Calculated properties

| Compound | Symmetry | Method | Remark | Average volume per atom [A^3/atom] | measured |
|---|---|---|---|---|---|
| IrSn2 | Fm-3m | LAK | - | 22.3 | volume 21.22 Å³/atom (diffraction) |
| MnLuO3 | P6_3cm, No. 185 | r2SCAN+U | - | 12.0 | volume 11.98 Å³/atom (diffraction) |
| 1T-NiTe2 | - | PBEsol | - | 21.8 | volume 22.94 Å³/atom (diffraction) |
| Ba6Ge25 | P4_132, No. 213 | PBEsol | - | 24.6 | - |
| Bi12SiO20 | I23, No. 197 | PBEsol, at 300 K with vibrations, on the crystal relaxed again in that | - | 15.7 | volume 15.63 Å³/atom (diffraction) |
| body-centered cubic V | - | BEEF-vdW | - | 13.5 | volume 13.72 Å³/atom (diffraction) |
| LaIr2 | Fd-3m | BEEF-vdW | - | 19.5 | volume 18.92 Å³/atom (diffraction) |
| delafossite CoPdO2 | R-3m | r2SCAN | - | 10.2 | - |
| cubic CoKF3 | - | vdW-DF-cx | - | 13.3 | volume 13.49 Å³/atom (diffraction) |
| beta-AgI | P6_3mc, No. 186 | rev-vdW-DF2 | - | 35.0 | volume 34.03 Å³/atom (diffraction) |
| Ba(IO3)2·H2O | C2/c, No. 15 | vdW-DF-cx | - | 14.6 | volume 14.91 Å³/atom (diffraction) |
| Heusler Mn2VGa | Fm-3m | optB88-vdW | - | 12.2 | volume 14.15 Å³/atom (diffraction) |
| Be4B | P4/nmm, No. 129 | r2SCAN+D4 | - | 7.8 | volume 8.00 Å³/atom (diffraction) |
| MoPt | Pmma | HSEsol | - | 14.6 | - |
| Mn2CaO4 marokite | - | r2SCAN0 | - | 10.7 | volume 10.89 Å³/atom (293 K, diffraction) |
| MoPt2-type Pt2V | Immm, No. 71 | revTPSS | - | 14.2 | volume 14.39 Å³/atom (diffraction) |
| Cs2CdSn3Se8 | P212121 | r2SCAN+rVV10 | - | 33.4 | volume 33.44 Å³/atom (293 K, diffraction) |
| A15 Mo3Al | Pm-3n | revTPSS | - | 15.0 | - |
| L12 Pd3Fe | - | vdW-DF3-opt2 | - | 14.3 | - |
| InSmBa2Se5 | Cmc2_1, No. 36 | PBE0 | - | 30.7 | volume 29.67 Å³/atom (153 K, diffraction) |
| cubic double perovskite WZnBa2O6 | - | r2SCAN | - | 13.4 | volume 13.37 Å³/atom (diffraction) |
| cubic perovskite TlMnCl3 | Pm-3m | PBE+D3 | D3 may have made this false | 25.5 | - |
| rock-salt PbTe | - | revTPSS | - | 34.3 | volume 29.18 Å³/atom (diffraction) |
| W2Na2O7 | Cmce, No. 64 | RPBE | - | 15.9 | volume 14.36 Å³/atom (diffraction) |